According to PET-OMat-S (machine-learned potential), Er1 Ir4 Mn1 [F-43m] (remark: not the ground state; without LO-TO splitting) has a highest zone-center phonon frequency of 246 cm-1. At the r2SCAN+D4 level, alpha-silver aluminate ((10-10) biaxial strain, ε = +2.4%) (remark: without LO-TO splitting) shows a highest zone-center phonon frequency of 675 cm-1. As measured, unstrained AgAlO2 (3-layer polytype, R-3m) has a highest zone-centre phonon of 711 cm⁻¹ (powder, Raman). According to HSE06, A15 Cr3Pt (P = 1.5 GPa) (remark: doubtful: the run may have ended in a false, metastable or unconverged electronic or spin state; without LO-TO splitting) has a highest zone-center phonon frequency of 249 cm-1. At the HSE06 level, Ni2 Ti1 [Fd-3m] (uniaxial strain ∥ [001]: +0.8%) (remark: without LO-TO splitting) shows a highest zone-center phonon frequency of 416 cm-1. At the r2SCAN level, L12 NbRu3 [Pm-3m] (+2% strain along the [001] axis, no transverse cell relaxation) (remark: without LO-TO splitting) shows a highest zone-center phonon frequency of 190 cm-1. At the LDA level, In2BiSbSe4 [P2/m] (remark: without LO-TO splitting) shows a highest zone-center phonon frequency of 138 cm-1. According to PET-MAD-S 1.6+D3(BJ) (machine-learned potential), At2 Cs2 K2 O1 [I4/mmm] (remark: without LO-TO splitting) has a highest zone-center phonon frequency of 242 cm-1. According to PBEsol, Al5P4As [I-4] (at 1.5 GPa) (remark: without LO-TO splitting) has a highest zone-center phonon frequency of 441 cm-1.